Within HSE, a (001)-oriented K3Ho(PO4)2 surface (P21/m, #11) (outermost layer O, subsurface K, from the bulk band edges) (remark: 4f levels left out) is found to have an ionization energy of 5.47 eV.
a (0001)-oriented manganese bismuth telluride surface (R-3m, #166) (outermost layer Te, subsurface Bi, from the bulk band edges) was studied in HSE, where its ionization energy equals 5.03 eV.
Within HSE, the (100) surface of beta-TaON (P21/c) (ending in O over Ta, from the bulk band edges) is found to have an ionization energy of 7.90 eV.
Within r²SCAN, a (105)-oriented Mg5Se4S surface (Immm, #71) (outermost layer Mg5Se4S, subsurface Mg5Se4S, from the bulk band edges) is found to have an ionization energy of 5.20 eV.
Within r2SCAN+U, a (011)-oriented SrFe3(PO4)3 surface (Imma, #74) (outermost layer Sr, subsurface 2 O, half a layer of Fe, O and 2 P, from the bulk band edges) is found to have an ionization energy of 4.18 eV.
The (011) surface of BaIn2O4 (P21/c) (ending in O (out of BaIn2O2) over BaIn2O (out of BaIn2O2) and 2 O, from the bulk band edges) was studied in r²SCAN, where its ionization energy equals 5.32 eV.
a (100)-oriented CoSi3P3 surface (P21, #4) (outermost layer half a layer of Si, subsurface P, from the bulk band edges) was studied in HSE, where its ionization energy equals 5.80 eV.
Within r2SCAN+rVV10, the (01-120) surface of CdAl4Sb4S (R3m) (ending in CdS over Al4Sb4, from the bulk band edges) is found to have an ionization energy of 5.16 eV.
Within r²SCAN, a (100)-oriented half-Heusler YNiSb surface (outermost layer half a layer of Ni, subsurface YSb, from the bulk band edges) is found to have an ionization energy of 3.70 eV.
a (011)-oriented La11Y5O24 surface (C2, #5) (outermost layer 3 O, subsurface 3 O and O, from the bulk band edges) was studied in HSE, where its ionization energy equals 6.00 eV.
When TiO2 (I41/amd) is measured, the ionisation energy is 8.07 eV ((101) face, photoelectron spectroscopy). Within r²SCAN, a (101)-oriented ramsdellite titania surface (Pnma, #62) (outermost layer O, subsurface TiO, from the bulk band edges) is found to have an ionization energy of 7.98 eV.
a (0001)-oriented SnGeTe2 surface (R-3m, #166) (outermost layer half a layer of Sn, subsurface Te, from the bulk band edges) was studied in r2SCAN+rVV10, where its ionization energy equals 3.99 eV.
Within HSE, a (110)-oriented Ca2BiFeO6 surface (C2/m, #12) (outermost layer half a layer of Bi, subsurface O, from the bulk band edges) is found to have an ionization energy of 4.94 eV.
Within r2SCAN+rVV10, a (0001)-oriented CdI2-type magnesium diiodide surface (outermost layer I, subsurface Mg, from the bulk band edges) is found to have an ionization energy of 6.63 eV.
A (101) slab of scheelite-type barium molybdate(VI) (outermost layer Ba, subsurface O, from the bulk band edges) was studied in r²SCAN, where its ionization energy equals 5.92 eV.
Within r2SCAN+rVV10, a (001)-oriented Sb3AsTe6 surface (P21/m, #11) (outermost layer Te, subsurface Sb, Te and Sb, from the bulk band edges) is found to have an ionization energy of 4.65 eV.
Within r²SCAN, the (001) surface of CuGa2AsSe2 (I-4m2) (ending in half a plane of Cu over Se, from the bulk band edges) is found to have an ionization energy of 4.71 eV.
Within r2SCAN+rVV10, a (001)-oriented sulfuric anhydride surface (P21/c, #14) (outermost layer O, subsurface O and SO, from the bulk band edges) is found to have an ionization energy of 9.69 eV.
Within HSE, a (21-34)-oriented YScN2 surface (R-3m, #166) (outermost layer YScN2, subsurface YScN2, from the bulk band edges) is found to have an ionization energy of 3.72 eV.
In the lab, Cs2SnI6 (Fm-3m) shows an ionisation energy of 5.92 eV (approximate value, X-ray photoelectron spectroscopy). A (331) slab of vacancy-ordered double perovskite cesium hexaiodostannate(IV) (outermost layer 2 I (out of CsI3), subsurface CsI (out of CsI3) and Sn, from the bulk band edges) was studied in HSE, where its ionization energy equals 6.50 eV.
The (105) surface of Ag3InAl2Se6 (I-4) (ending in AlSe over Se, from the bulk band edges) was studied in r2SCAN+rVV10, where its ionization energy equals 5.94 eV.
The (01-12) surface of LiZr2(AsO4)3 (R-3c) (ending in half a plane of Li over O, from the bulk band edges) was studied in HSE, where its ionization energy equals 9.30 eV.
a (11-1)-oriented BeAs2 surface (C2/c, #15) (outermost layer Be3As3, subsurface 4 As, from the bulk band edges) was studied in r²SCAN, where its ionization energy equals 4.84 eV.
In experiments on FeSi2 (β, Cmce), the ionisation energy is 4.71 eV (n-type epitaxial film, photoelectron threshold). a (001)-oriented iron disilicide surface (Cmce, #64) (outermost layer Fe, subsurface 2 Si, from the bulk band edges) was studied in HSE, where its ionization energy equals 5.23 eV.
a (011)-oriented wurtz-kesterite Ag2ZnSiS4 surface (outermost layer half a layer of Ag, subsurface S, from the bulk band edges) was studied in r²SCAN, where its ionization energy equals 6.14 eV.
The (101) surface of HfTi2Pd4Sb4 (I-42m) (ending in half a plane of Sb over Pd, from the bulk band edges) was studied in r²SCAN, where its ionization energy equals 4.69 eV.
a (100)-oriented C14H14Cl2N4Pb surface (P2/c, #13) (outermost layer half a layer of Cl, subsurface half a layer of Pb, H, half a layer of Cl and C, from the bulk band edges) was studied in r2SCAN+rVV10, where its ionization energy equals 6.28 eV.
a (01-1)-oriented C24H24Cl6Cu2N4O8 surface (P-1, #2) (outermost layer Cl, subsurface HCl, Cl, half a layer of C2H2, CH2 and H, from the bulk band edges) was studied in HSE, where its ionization energy equals 6.95 eV.
a (11-20)-oriented skutterudite Co2Ge3S3 surface (outermost layer half a layer of S, subsurface Ge2S2, from the bulk band edges) was studied in r²SCAN, where its ionization energy equals 4.89 eV.
a (110)-oriented Ag2GeTe3 surface (Cmc21, #36) (outermost layer GeTe2, subsurface Ag, from the bulk band edges) was studied in r2SCAN+rVV10, where its ionization energy equals 5.08 eV.
a (-112)-oriented NaLuP2S6 surface (P-1, #2) (outermost layer S (out of 3 S), subsurface S, 2 S (out of 3 S) and S, from the bulk band edges) was studied in r²SCAN, where its ionization energy equals 6.42 eV.
Within HSE, a (001)-oriented Cu3GaAl2Se6 surface (C2, #5) (outermost layer CuAlSe2, subsurface CuAlSe2 and CuAlSe2, from the bulk band edges) is found to have an ionization energy of 5.91 eV.